[DFT (r2SCAN)] trigonal Al2 Fe3 Si1 (space group #164): formation energy per atom = -0.2 eV/atom
[rev-vdW-DF2] monoclinic S1 Se1 Tl1 (space group #14), P = 6 GPa: lattice constant a = 4.982 Å, lattice parameter b = 8.224 Å, c lattice constant = 7.000 Å, D_calc = 7.522 g/cm3, average nearest-neighbor distance = 2.506 Å, shortest bond length from S to its first coordination sphere = 2.533 Å
[DFT (r2SCAN)] monoclinic ordered GeTe0.5S1.5 (space group #5), +1% uniaxial strain parallel to [010]: mean atomic volume = 28 Å3/atom
[DFT (PBEsol)] monoclinic Mo7 W5 (space group #10), +1% (001) biaxial strain (remark: doubtful): D(E) averaged from about 0.4 eV below to about 0.4 eV above EF = 0.560 states/eV per atom
[EV93] monoclinic Mn1 Se5 Ta1 (space group #11), uniaxial strain ∥ [010]: +1.5%, transverse dimensions constant (remark: not the ground state): magnetic moment = 0.5 μB/atom
[GFN1-xTB (tight binding)] alpha-elemental tin, +1.5% shear deformation between [001] and [110]: E_strain = 0.689 meV/atom, shear component of the stress tensor = 0.429 GPa
[DFT (LDA)] orthorhombic B1 Fe1 Ni2 (space group #62), +1% (001) biaxial strain: magnetic moment = 0.7 μB/atom
[hybrid DFT (HSE06)] trigonal Al6 As1 N4 P1 (space group #156), lattice fixed to that of Ga6N4PAs: calculated energy band gap = 0.0 eV
[hybrid DFT (HSE06)] hexagonal B2 Ca1 Pt6 (space group #191), P = 4.5 GPa: mean atomic volume = 16 Å3/atom
[DFT (LDA)] Ag2PbSiSe2Te2 (space group C2) (remark: doubtful: it includes the strain energy of another functional's geometry): formation energy per atom = -0.1 eV/atom
[DFT (r2SCAN)] In3AlN2As2 (space group Pmm2): lattice constant a = 3.709 Å, lattice parameter b = 7.816 Å, c lattice constant = 5.443 Å, D_calc = 5.781 g/cm3, average nearest-neighbor distance = 2.218 Å
[DFT (r2SCAN)] MgLa2 (space group I4/mmm), at 4.5 GPa: mean atomic volume = 29 Å3/atom
[DFT (PBEsol)] monoclinic C8 Hf2 Ta3 W3 (space group #10), lattice fixed to that of Cr3Hf2Ta3C8: average nearest-neighbor distance = 2.158 Å, average W-site bond length (6 nearest neighbors) = 2.152 Å
[DFT (LDA)] trigonal ordered TiS1.5Se0.5 (space group #156): D(E) averaged from about 0.2 eV below to about 0.2 eV above EF = 0.569 states/eV per atom
[TASK] orthorhombic Ba1 Pd1 S2 (space group #63), -2% (001) biaxial strain: average electron effective mass = 0.71 m₀
[DFT (LDA)] CaTe (space group Pm-3m), at 1 GPa: mean atomic volume = 27 Å3/atom; vs experimental value: CaTe (Fm-3m) at ambient pressure: volume = 31.93 Å³/atom (diffraction)
[DFT (PBEsol)] rhombohedral N5 Nb2 Ti1 Zr2 (space group #160), lattice fixed to that of Cr2TiZr2N5: calculated energy band gap = 0.0 eV
[hybrid DFT (HSE06)] W2MoO6 (space group P-31m): mean atomic volume = 11 Å3/atom
[DFT (PBEsol)] hexagonal Ni5 Pt1 (space group #189): mean atomic volume = 11 Å3/atom
[PBEsol+SOC] Ta3Cr3C2N4 (space group P3m1): calculated energy band gap = 0.0 eV
[HLE17] UCd2P2O10 (space group C2/m): calculated energy band gap = 1.2 eV
[hybrid DFT (HSE06)] wurtzite CdS (space group P63mc), +0.5% uniaxial strain along [1-100]: average electron effective mass = 0.17 m₀; vs experimental value: unstrained CdS (P63mc): electron mass = 0.2 m_e (at Γ)
[MS-B86bl] cubic O1 Si1 Ti3 (space group #221): formation energy per atom = -1.1 eV/atom
[PBE0] tetragonal terbium oxide telluride (space group #139): magnetic moment = 2.4 μB/atom
[DFT (r2SCAN)] monoclinic Ge2 Lu2 Te7 (space group #12): formation energy per atom = -0.5 eV/atom
[HSE03] hexagonal N4 Ru1 Ti2 V1 (space group #187): calculated energy band gap = 0.0 eV
[DFT (PBEsol)] tetragonal Al4 Cu3 Ru1 (space group #123): D(E) averaged from about 0.2 eV below to about 0.2 eV above EF = 0.362 states/eV per atom, shear modulus (VRH average) = 57.11 GPa, E_VRH = 152.3 GPa, C11 = 263.9 GPa, C12 = 54.31 GPa, C13 = 138.9 GPa
[hybrid DFT (HSE06)] tetragonal Mn1 Pd6 Ta1 (space group #123): calculated energy band gap = 0.0 eV
[hybrid DFT (HSE06)] Rb3ClBr2 (space group P-3m1): D_calc = 3.086 g/cm3, average nearest-neighbor distance = 3.418 Å, lattice constant a = 4.854 Å, c lattice constant = 11.91 Å, average Rb-site bond length (6 nearest neighbors) = 3.435 Å
[hybrid DFT (HSE06)] monoclinic Cl2 Ni1 O1 Pt1 (space group #15): calculated smallest valence-to-conduction band gap at the same k-point = 2.578 eV
[DFT (r2SCAN)] orthorhombic Co1 Pd1 Pt1 Ru1 (space group #47): D(E) averaged from about 0.2 eV below to about 0.2 eV above EF = 0.850 states/eV per atom, mean Fermi speed = 3.691 10⁵ m/s, spin polarization near EF = -15.51 %, largest local magnetic moment (spin contribution) = 2.181 Bohr magnetons
[PBEsol+SOC] tetragonal F6 Mg1 Mn1 Rb2 (space group #123) (remark: not the ground state): largest local magnetic moment (spin contribution) = 4.558 Bohr magnetons, maximum magnitude of the site-projected orbital moment = 0.000 Bohr magnetons